formula; space group; system; method; remark; result; measured
tetragonal Sc₂ZnGeN₄; I-42m, tetragonal; -; MACE-MPA-0+D3(BJ) (machine-learned potential); -; mean atomic volume 12.8 Å³/atom; -
BaPtSi3; I4mm; -4.5% biaxial strain in the (001) plane; HSE06 hybrid DFT; -; "density of states within about 0.2 eV of the Fermi energy 0.254 states/eV per atom; total energy per atom referenced to zero strain 52.92 meV atom⁻¹; average in-plane normal stress (+ tensile, − compressive) -10.40 GPa"; -
crystalline borazine (BNH₂); -; under 2 GPa; PET-MAD-S 1.6+D3(BJ) (machine-learned potential); without LO-TO splitting; highest-frequency Γ mode without LO–TO splitting 3571 cm-1; BNH2 (P43212) at ambient pressure: highest zone-centre phonon 3442 cm⁻¹ (105 K, ATR infrared spectroscopy)
triclinic C₁₆H₁₀ZnN₄O₂; P-1, triclinic; uniaxially strained by +2.4% along [100]; RS-DDH; -; theoretical band gap 4.55 eV; -
cubic RuPrNaH₆; F-43m, cubic; -; SevenNet-0 (machine-learned potential); -; bulk modulus B 55 GPa; -
tetragonal AlRu₂Y₃; P4/mmm, tetragonal; -; HSE06 hybrid DFT; -; theoretical band gap 0.00 eV; -
tetragonal AlNaMg₂Te₄; I-42m, tetragonal; -; MACE-MPA-0 (machine-learned potential); -; mean atomic volume 34.8 Å³/atom; -
tetragonal dinickel boride (Ni₂B); I4/mcm, tetragonal; +4.5% shear deformation between [001] and [100]; SCAN+rVV10; -; density of states within about 0.2 eV of the Fermi energy 0.575 states/eV per atom; -
orthorhombic Pb₃Mg₂S₃Se₂; Imm2, orthorhombic; (001) plane strained biaxially by +2%, remaining dimensions unchanged; GGA-PBEsol; -; CBM effective mass 0.24 m_e; -
tetragonal GaZnCu₂Te₄; I-4, tetragonal; -; GGA-PBEsol; -; theoretical band gap 0.00 eV; -
Ru6CoNi3; P4mm; -3.6% biaxial strain in the (001) plane; GGA-PBEsol; -; strain perpendicular to the (001) plane 4.115 %; -
Li2MnSiSe4; I-42m; +1.5% biaxial strain in the (001) plane; AM05; -; magnetic moment per atom 0.62 μ_B/atom; -
C40 NbSi2; P6222; -; r2SCAN meta-GGA; -; "density of states within about 0.2 eV of the Fermi energy 0.352 states/eV per atom; G_VRH 152.0 GPa; VRH-averaged elastic modulus E 357.5 GPa; energy relative to the P6422 phase 0.00 meV atom⁻¹; Poisson's ratio (Hill) 0.176; isotropic aggregate VP 8.259 km/s"; shear modulus 153.2 GPa (single crystal, resonant ultrasound spectroscopy), Young's modulus 362.8 GPa (single crystal, resonant ultrasound spectroscopy), Poisson's ratio 0.18 (single crystal, isotropic average of resonant ultrasound elastic constants)
trigonal W₂NbTaSe₆Te₂; P3m1, trigonal; -; rev-vdW-DF2; -; density of states within about 0.4 eV of the Fermi energy 0.533 states/eV per atom; -
monoclinic tungsten oxide tetrafluoride (WOF₄); C2/c, monoclinic; -; BEEF-vdW; -; E_form -2.63 eV atom⁻¹; WOF4 (C2/m): formation enthalpy -1407 kJ/mol (298 K)
tetragonal ZrCs₂ClBr₅; I4mm, tetragonal; -; PET-OMat-S (machine-learned potential); -; mean atomic volume 38.9 Å³/atom; -
NiAs-type scandium monotelluride; -; uniaxial ε_[11-20] = -2.4%, ε⊥ = 0; HSE06 hybrid DFT; -; theoretical band gap 0.00 eV; -
trigonal CrRbTeO₆; P312, trigonal; under 15 GPa; HSE06 hybrid DFT; -; largest on-site spin moment 1.147 μB; -
Cu3BrI2; Imm2; -; r2SCAN meta-GGA; without LO-TO splitting; highest-frequency Γ mode without LO–TO splitting 156 cm-1; -
NbPtCo2; Amm2; -; GGA-PBEsol; -; magnetic moment per atom 0.23 μ_B/atom; -
tetragonal dirubidium manganese tetrafluoride (Rb₂MnF₄); I4/mmm, tetragonal; -; rSCAN; doubtful: it includes the strain energy of another functional's geometry; E_form -2.99 eV atom⁻¹; -
orthorhombic AuLaO₂; Pnnm, orthorhombic; (010) biaxial strain, ε = +0.5%; HSE06 hybrid DFT; -; "lattice constant a 5.601 Å; lattice parameter b 6.430 Å; cell length c 3.828 Å; density ρ 8.862 g/cm³; mean nearest-neighbor separation 2.116 Å; d_min(Au–first shell) 2.000 Å"; -
tetragonal AlZn₅Ag₄; P4/mmm, tetragonal; -; MS-B86bl; doubtful: it includes the strain energy of another functional's geometry; E_form -0.03 eV atom⁻¹; -
orthorhombic Pd₄MnFe₅; Cmmm, orthorhombic; -; MACE-MPA-0 (machine-learned potential); -; bulk modulus B 148 GPa; -